[r2SCAN] tetragonal Ca4Tl3Sn (space group P4/mmm, tetragonal): density of states at the Fermi level with spin-orbit coupling = 0.45 per eV per atom
[r2SCAN+rVV10] monoclinic CuSeO3 (space group P21/m, monoclinic): magnetization M = 0.00 μ_B/atom; vs lab value: CuSeO3 (Pnma): saturation moment per atom = 0.16 μB (powder, SQUID magnetometry in 1 T)
[r2SCAN+U] tetragonal FeSnRuO6 (space group P42nm, tetragonal): Drude plasma frequency = 0.24 eV, v_F,rms = 1.14 ×10⁵ m/s, minimum unscreened plasma frequency = 0.21 eV, maximum plasma energy ħω_p = 0.30 eV, current spin polarisation P = 55 %
[r2SCAN+U shifted to the HSE06 gap] monoclinic SrFe2(PO4)2·2H2O (space group C2/m, monoclinic): b-axis refractive index at 589 nm = 1.70, refractive index at 589 nm in a direction 23° from the a axis = 1.71, refractive index (589 nm, 49° from c) = 1.74
[HSE06] trigonal SrCaNiF6 (space group P-31c, trigonal): maximum absolute local magnetic moment on Ni (atomic-sphere integration) = 1.76 μB
[r2SCAN] CaPt (space group P63/mmc): ΔH_f = -0.97 eV/atom
[r2SCAN] triclinic SrC2O4·H2O (space group P-1, triclinic): shortest H–O distance = 0.96 Å, shortest C–O distance = 1.25 Å, shortest Sr–O distance = 2.56 Å
[r2SCAN shifted to the HSE06 gap] tetragonal Li2ZrTiRh2Sn2 (space group P-4m2, tetragonal): long-wavelength index of refraction = 4.13, ion-clamped dielectric constant = 17.0, n at 589 nm = 6.70, long-wavelength birefringence = 0.011, birefringence at a wavelength of 589 nm = 0.187, energy at which direct absorption first reaches 1 per micrometre = 1.94 eV
[r2SCAN] Heusler Ru2NbGa: Drude plasma frequency = 1.22 eV, v_F,rms = 4.38 ×10⁵ m/s, λ × ρ_0 = 147 ×10⁻¹⁶ Ω m²
[r2SCAN+rVV10] rhombohedral Na4CeAc3S8 (space group R-3m, rhombohedral): n-type DOS effective mass = 10 m_e, CB effective density of states at 300 K = 8.1e+20 cm^-3, gap to the next-higher conduction band in the same spin channel = 0.01 eV, exchange splitting between the conduction band minima of the two spin channels = 0.09 eV, hole DOS effective mass = 18 m_e, effective density of states in the valence band at 300 K = 1.9e+21 cm^-3
[r2SCAN] tetragonal Sc2NiAuC (space group P4/mmm, tetragonal): ρλ along the worst axis = 13.4 ×10⁻¹⁶ Ω m²
[r2SCAN] hexagonal Cs3Cr2H9 (space group P63/mmc, hexagonal): number of 5p electrons per cesium atom in filled states = 6.0, VBM-referenced center of mass of the occupied Cs 5p partial DOS = -7.36 eV, number of 3d electrons per chromium atom in filled states = 4.8, VBM-referenced center of mass of the occupied Cr 3d partial DOS = -0.70 eV, number of 1s electrons per hydrogen atom in filled states = 1.4, VBM-referenced center of mass of the occupied H 1s partial DOS = -1.54 eV